Rb2Te3 (Pnma): theory against experiment

Volume: calculated: HSEsol 39.54 Å³/atom; r²SCAN+rVV10 39.97 Å³/atom; HSE06 42.36 Å³/atom; r²SCAN 41.87 Å³/atom | experiment: 40.83 Å³/atom (diffraction)